Computed values

- LiLa₂FeO₆ (R-3), beryllium substitutional on iron (Be_Fe), 1 in every 4 substituted: HSE (remark: not the ground state) calculated largest energy gap near the Fermi level 2.115 eV, calculated gap between the highest occupied and lowest unoccupied levels 2.115 eV, net magnetic moment of the simulation cell (spin only) 8 μ_B, largest single-site spin moment (m_max) 2.743 μ_B
- CaHf₃N (R-3m): r²SCAN near-Fermi-level density of states (DOS, window half-width ≈ 0.4 eV) 0.772 states/eV per atom
- Sr₂CaCu₂ (P4/mbm): WC near-Fermi-level density of states (DOS, window half-width ≈ 0.4 eV) 0.631 states/eV per atom
- CoRh₃Sb₈ (P1): HSE calculated energy gap 0.00 eV
- manganese aluminum (P4/mmm), lead substitutional on aluminum (Pb_Al), 1 in every 16 substituted: HSE near-Fermi-level density of states (DOS, window half-width ≈ 0.4 eV) 0.435 states/eV per atom, degree of spin polarisation around EF -48.24 %, net magnetic moment of the simulation cell (spin only) 53.46 μ_B, largest single-site spin moment (m_max) 3.561 μ_B
- Hg₂SnGeAs₄ (I-4): WC calculated gap between the highest occupied and lowest unoccupied levels 0.000 eV
- K2TeBr4I2 (C2/m), neutral I-on-Te antisite, 36-atom cell, from the pure elements: PBEsol+D3(BJ) (remark: doubtful: it includes the strain energy of another functional's geometry) formation enthalpy 1.60 eV
- Bi₂Pd (Fm-3m), neutral vacant palladium site (Va_Pd), simulation box of 24 atoms: GGA-PBEsol near-Fermi-level density of states (DOS, window half-width ≈ 0.4 eV) 0.403 states/eV per atom
- L10 MnPd (P4/mmm), Ge substituting for Pd, 1 in 16: r²SCAN lattice parameter a 2.841 angstrom, unit-cell parameter c 3.674 angstrom, mean dopant-site bond length (CN = 12) 2.768 angstrom, ΔV_atom/V_atom -0.366 %
- Fe₄RhNi₃ (Pmma), neutral vacant nickel site (Va_Ni) (site 2 of 3), 32-atom supercell, referenced to the pure elements: BEEF-vdW (remark: doubtful: it includes the strain energy of another functional's geometry) formation enthalpy 1.97 eV
- Ba2ThAg2Se5 (C2/m), (100) surface, 19.0 Å film: HSE03 calculated energy gap 1.55 eV
- MnNiSe₃ (R-3): MACE-MPA-0 (machine-learned potential) (remark: not the ground state) second-order elastic constant C44 25.50 GPa, highest phonon frequency at q = 0 for the cell used in the calculation 191.3 cm^-1, ΔH_mix relative to Ni₂Se₃ (R-3) and Mn₂Se₃ (R-3) 11.96 meV atom⁻¹, Poisson's ratio (Voigt–Reuss–Hill average) 0.252, vL (polycrystal) 3.573 km s⁻¹, S-wave velocity of the polycrystalline material 2.058 km s⁻¹
- BaScSi (P4/nmm): HSE near-Fermi-level density of states (DOS, window half-width ≈ 0.2 eV) 0.617 states/eV per atom
- Ir2Rh3Pt2 (P-1): GGA-PBEsol near-Fermi-level density of states (DOS, window half-width ≈ 0.4 eV) 1.321 states/eV per atom
- tetradymite (Bi₂Te₂S) (R-3m), silicon substitutional on bismuth (Si_Bi), 1 in every 14 substituted: DD-r2SCANH calculated largest energy gap near the Fermi level 0.418 eV, calculated gap between the highest occupied and lowest unoccupied levels 0.418 eV, net magnetic moment of the simulation cell (spin only) 1 μ_B, largest single-site spin moment (m_max) 0.280 μ_B [expt.: undoped Bi2Te2S (R-3m): band gap 0.22 eV (polycrystal, from the Seebeck coefficient against temperature)]
- Ti₂PdZn (F-43m), scandium substitutional on titanium (Sc_Ti) (next to 4 Pd and 4 Ti), 1 in every 16 substituted: PBEsol+DMFT maximum dynamically screened moment of a d shell in the paramagnetic state 1.198 μ_B, largest instantaneous d-shell moment m_inst 1.997 μ_B
- Ba₂GeAs₂ (P2₁/c): GGA-PBEsol mean atomic volume 30.4 A^3/atom
- K2CuIrH6 (P-3m1), (11-20) surface, 11.3 Å film: GGA-PBEsol electron affinity 2.00 eV
- alpha-PbO2-type tin(IV) oxide, gold substitutional on tin (Au_Sn), 1 in every 8 substituted: HSE lattice parameter a 4.698 angstrom, b-axis length 5.698 angstrom, unit-cell parameter c 5.287 angstrom, mean dopant-site bond length (CN = 6) 2.075 angstrom, ΔV_atom/V_atom -0.032 %
- Y₄HfN₅ (I4/m): GGA-PBEsol ΔHf -1.88 eV atom⁻¹
- BaSiTe₃(100) slab (P-1), 5.6 Å thick layer: PBEsol+D3(BJ) calculated energy gap 1.34 eV
- Ti3AsSe3 (P63/m): r²SCAN lattice parameter a 9.925 angstrom, unit-cell parameter c 3.579 angstrom, density 4.953 g/cm3, average nearest-neighbour interatomic distance 2.565 angstrom, shortest nearest-neighbor distance 2.562 angstrom
- In₇As₆Sb (P1), tin substitutional on arsenic (Sn_As) (site 5 of 6), 1 in every 12 substituted: PET-OMat-S (machine-learned potential) substitution energy E_sub 1.07 eV
- FeCo₂Ni (P3m1): GGA-PBEsol (remark: doubtful) ΔHf 0.02 eV atom⁻¹